antifluorite dimagnesium germanide (Fm$\bar{3}$m, No. 225) / GGA-PBEsol (remark: doubtful: the gap is so narrow that the bands may be crossed or inverted) / calculated E$_{g}$ (direct): 1.033 eV [measured: smallest direct gap 1.64 eV]
NaNbO3 (Pm-3m) / HSE06@PBE / calculated E$_{g}$ (direct): 4.306 eV [measured: NaNbO3 (Pbcm): smallest direct gap 4.45 eV (295 K, spectroscopic ellipsometry)]
trigonal Ti$_{2}$ZrHfS$_{8}$ (P3m1, No. 156), (0001)-plane biaxial strain: +3% / HSEsol / calculated E$_{g}$ (direct): 0.835 eV
Cs2Pt (P63/mmc) / HSE / calculated E$_{g}$ (direct): 2.644 eV
monoclinic Ge$_{4}$SSe$_{2}$Te (Pm, No. 6), +3.6% strain applied along the [100] axis / PBE0@PBE / calculated E$_{g}$ (direct): 1.926 eV
2H beta-gallium monoselenide, (0001)-plane biaxial strain: +2%, cell clamped out of plane / HSE06@PBE / calculated E$_{g}$ (direct): 1.160 eV [measured: unstrained GaSe (P63/mmc): smallest direct gap 1.97 eV (powder, diffuse reflectance)]
trigonal Al$_{2}$GaN$_{3}$ (P3m1, No. 156) / GGA-PBE / calculated E$_{g}$ (direct): 2.958 eV [measured: Al2GaN3 (alloy, P63mc): band gap 4.87 eV (film, optical transmittance and reflectance)]
trigonal HgPbS$_{2}$ (P3m1, No. 156) / HSE06@PBE / calculated E$_{g}$ (direct): 1.624 eV
Sn4PtSe10 (P-3m1) / r2SCAN+rVV10 / calculated E$_{g}$ (direct): 1.215 eV
rhombohedral GeBi$_{2}$Te$_{4}$ (R$\bar{3}$m, No. 166), (0001)-plane biaxial strain: -3% / DFT-LDA (remark: doubtful: the gap is so narrow that the bands may be crossed or inverted) / calculated E$_{g}$ (direct): 0.516 eV [measured: unstrained GeBi2Te4 (R-3m): band gap 0.2 eV]
Hf2SnGeO8 (Cmmm), +1.5% biaxial strain in the (010) plane / PBE0@PBE / calculated E$_{g}$ (direct): 4.266 eV
orthorhombic ordered Ga$_{0.5}$Al$_{0.5}$N (Pmn2$_{1}$, No. 31), (001)-plane biaxial strain: +1.6% / GW (G₀W₀@PBE) / calculated E$_{g}$ (direct): 3.902 eV
tetragonal Si$_{2}$CGe (I$\bar{4}$2d, No. 122), (100)-plane biaxial strain: -0.75% / PBE0@PBE / calculated E$_{g}$ (direct): 1.609 eV
trigonal Al$_{2}$GaBN$_{4}$ (P3m1, No. 156) / GGA-PBE / calculated E$_{g}$ (direct): 3.518 eV
orthorhombic SnSi$_{2}$O$_{6}$ (C222, No. 21) / HSE06@PBE / calculated E$_{g}$ (direct): 5.163 eV
delafossite copper aluminum dioxide (R$\bar{3}$m, No. 166), (0001)-plane biaxial strain: +1.6% / GW (G₀W₀@PBE) / calculated E$_{g}$ (direct): 3.589 eV
Lu4Ti3O12 (R-3), -2% biaxial strain in the (0001) plane / PBE0 / calculated E$_{g}$ (direct): 5.386 eV
cubic zirconium(IV) oxide (Fm$\bar{3}$m, No. 225) / GW (G₀W₀@PBE) / calculated E$_{g}$ (direct): 5.084 eV [measured: ZrO2 (monoclinic, P21/c): smallest direct gap 5.3 eV (electron energy loss spectroscopy)]
GeS, sheet / DFT-LDA / calculated E$_{g}$ (direct): 1.494 eV
tetragonal lithium calcium orthosilicate (I$\bar{4}$2m, No. 121), under 2.5 GPa / HSE06@PBE / calculated E$_{g}$ (direct): 7.920 eV
hexagonal GaInSSe (P$\bar{6}$m2, No. 187), -3% strain applied along the [1$\bar{1}$00] axis / GW (G₀W₀@PBEsol) / calculated E$_{g}$ (direct): 1.510 eV
orthorhombic Zn$_{2}$MgO$_{3}$ (Cmc2$_{1}$, No. 36), Cmc21 ordering, 56% unlike pairs / PBE0@PBE / calculated E$_{g}$ (direct): 3.977 eV [measured: Zn2MgO3 (alloy, P63mc): band gap 3.99 eV (film, optical transmission)]
rhombohedral SnCd$_{2}$SiO$_{6}$ (R3, No. 146) / HSE / calculated E$_{g}$ (direct): 3.412 eV
rhombohedral In$_{2}$Sc$_{5}$YN$_{8}$ (R3m, No. 160), +1.5% strain applied along the [11$\bar{2}$0] axis / r2SCAN+D3(BJ) / calculated E$_{g}$ (direct): 1.673 eV
tetragonal PbTiO3 (P4mm), -2% biaxial strain in the (001) plane / GW (G₀W₀@LDA) / calculated E$_{g}$ (direct): 4.202 eV
tetragonal ordered Sn$_{0.125}$Si$_{0.375}$Ge$_{0.5}$ (P$\bar{4}$m2, No. 115), -1.6% strain applied along the [001] axis / HSE06@PBE (remark: doubtful: the step to a band edge, which was taken from another method's bands, may not hold here) / calculated E$_{g}$ (direct): 0.796 eV
WTeSe, sheet / HSE03 / calculated E$_{g}$ (direct): 1.779 eV
BaSnO3 (R32) / HSE06@PBE / calculated E$_{g}$ (direct): 2.816 eV [measured: BaSnO3 (cubic perovskite, Pm-3m): smallest direct gap 3.5 eV (approximate)]
orthorhombic ZrSi$_{3}$O$_{8}$ (Fmm2, No. 42) / HSE06@PBE / calculated E$_{g}$ (direct): 6.538 eV
orthorhombic ZnBa$_{2}$Sb$_{2}$ (Ibam, No. 72), (001)-plane biaxial strain: -0.5% / mBJ / calculated E$_{g}$ (direct): 0.921 eV
trigonal ScGe$_{2}$SbTe$_{5}$ (P3m1, No. 156), +0.5% strain applied along the [11$\bar{2}$0] axis / PBE0 / calculated E$_{g}$ (direct): 1.256 eV
Pb3SnTi2O9 (Pmm2) / revTPSS / calculated E$_{g}$ (direct): 1.940 eV